First-principles data

With GGA-PBEsol, we obtain for fcc Au (uniaxially strained by +3% along [110], zero transverse strain) (remark: doubtful) a strain energy per atom of 9.342 meV per atom.
Calculations on tetragonal InPtCu2 (space group I4/mmm, No. 139) with PET-MAD-S 1.6 (machine-learned potential) yield a B0 of 142 GPa.
Calculations on orthorhombic MoHfB2 (space group Amm2, No. 38) with GGA-PBEsol yield a ΔHf of -0.78 eV atom⁻¹.
Calculations on triclinic Sc2YLa5O12 (space group P1, No. 1) with MACE-MPA-0 (machine-learned potential) yield a Hill-averaged shear modulus GH of 47.36 GPa, an E_VRH of 125.4 GPa, a highest phonon frequency at q = 0 for the cell used in the calculation of 542.9 cm⁻¹, a mixing energy relative to Y3ScO6 and La3ScO6 in the R-3 structure of 6.646 meV per atom, a Poisson's ratio (Hill) of 0.324 and a polycrystalline P-wave velocity of 5.782 km/s.
With GGA-PBEsol, we obtain for monoclinic Na2KPOS3 (space group Cm, No. 8) ((001) biaxial strain, ε = +3%) a strain energy per atom of 3.599 meV per atom and a direction-averaged in-plane stress σip (positive for tension) of 0.747 GPa.
Calculations on trigonal SnLi2F6 (space group P-31m, No. 162) with HSE06 yield a calculated minimum direct energy gap of 7.887 eV.
Calculations on Rb3BAs2 (space group C2/c) (at 1.5 GPa) with HSE06 (remark: without LO-TO splitting) yield a highest optical phonon frequency at Γ of 1010 cm⁻¹.
When unstrained WNiO4 (wolframite, P2/c) is measured, the band gap is 2.97 eV. Calculations on monoclinic WNiO4 ((010) biaxial strain, ε = +1.5%) with LDA+U (remark: not the ground state) yield a calculated band gap of 2.33 eV.
Calculations on monoclinic ordered Ba0.25Sr0.75AgIn (space group Pm, No. 6) with GGA-PBEsol yield a lowest optical phonon frequency at Γ (imaginary shown as negative) of 40.79 cm⁻¹.
Calculations on monoclinic ordered Y2In1.5Ga0.5Se (space group Pm, No. 6) with r²SCAN (remark: without LO-TO splitting) yield a highest optical phonon frequency at Γ of 229 cm⁻¹.
Experimentally, unstrained Pd (Fm-3m) has a band gap of 0 eV (a metal, no gap). Calculations on face-centered cubic Pd (uniaxially strained by +3.6% along [110], zero transverse strain) with r²SCAN yield a calculated band gap of 0.00 eV.
With GGA-PBEsol, we obtain for cubic AuCaSrSb (space group F-43m, No. 216) a ΔHf of -0.90 eV atom⁻¹.
Calculations on cubic AlPtTi6 (space group Pm-3, No. 200) with HSE06 yield a B0 of 147 GPa.
Calculations on cubic SnAgLi2 (space group Fm-3m, No. 225) (constrained to the Rh2AgSn lattice) with rev-vdW-DF2 yield an electronic DOS in a window of about ±0.2 eV centered on the Fermi energy of 0.277 states/eV per atom and a mean magnitude of the group velocity on the Fermi surface of 11.01 10⁵ m/s.
Calculations on Cd3MoN4 (space group Pmn21) with r²SCAN+rVV10 (remark: doubtful) yield a hole eff. mass (directional harmonic avg.) of 1.337 m0.
Experimentally, NiSi2 (Fm-3m) has a = 5.406 Å (cubic Fm-3m, diffraction) and a density of 4.8 g/cm³ (300 K). With r²SCAN, we obtain for CaF2-type NiSi2 a lattice parameter a of 5.385 angstrom, a density of 4.885 g/cm³, an average nearest-neighbor distance ⟨dNN⟩ of 2.332 angstrom and an average nearest-neighbor distance around Ni (CN = 8) of 2.332 angstrom.
With GGA-PBEsol, we obtain for trigonal Al2LaSi2 (space group P-3m1, No. 164) a ρλ figure of merit for c-axis transport of 52.34 10⁻¹⁶ Ω m².
Calculations on orthorhombic Zn4AuPtLa2 (space group Amm2, No. 38) with GGA-PBEsol yield an electron-phonon resistivity at 300 K of 42.7 μΩ-cm.
Experimentally, MgWO4 (P2/c) has a volume of 11.00 Å³/atom (diffraction). With GGA-PBEsol, we obtain for wolframite-type MgWO4 (space group P2/c) a mean atomic volume of 10.9 Å³/atom.
Calculations on tetragonal Ti2SiPTe2 (space group P-4m2, No. 115) with SCAN yield a calculated band gap of 0.00 eV.
With rVV10, we obtain for rhombohedral Ba2TeI2 (space group R-3m, No. 166) a lowest optical phonon frequency at Γ (imaginary shown as negative) of 41.50 cm⁻¹.
Calculations on trigonal Mo6N (space group P-31m, No. 162) with PBEsol+DMFT yield a calculated band gap of 0.00 eV.
With HSE06, we obtain for In2GaAlP3Sb (space group Cm) (+1% biaxial strain in the (001) plane) a lowest optical phonon frequency at Γ (imaginary shown as negative) of 64.14 cm⁻¹.
Calculations on monoclinic ordered In0.8Al0.2Sb0.6P0.4 (space group Cm, No. 8) with r²SCAN (remark: without LO-TO splitting) yield a highest optical phonon frequency at Γ of 406 cm⁻¹.